r2SCAN meta-GGA run on Cu2HfO5 (P2_1, No. 4) finished: volume = 11 Å³ per atom
r2SCAN meta-GGA run on NaMnC (P4/nmm, No. 129) finished: volume = 13 Å³ per atom
r2SCAN meta-GGA run on Ba3ScInN4 (C2/c, No. 15) finished: volume = 25 Å³ per atom
r2SCAN meta-GGA run on CrVO4-type GaPO4 (Cmcm) finished: volume = 10 Å³ per atom; vs experiment: GaPO4 (P3121): volume = 12.60 Å³/atom (173 K, diffraction)